First-principles data

Calculations on GdNiBi (space group F-43m) with DFT (PBEsol) yield a crystal density of 10.63 g/cm³, an avg. NN distance r_NN of 2.783 Å, an a of 6.427 Å and a Gd-site bond length averaged over the 4 nearest neighbours of 2.783 Å. When it is measured, a = 6.433 Å (polycrystal, powder X-ray diffraction).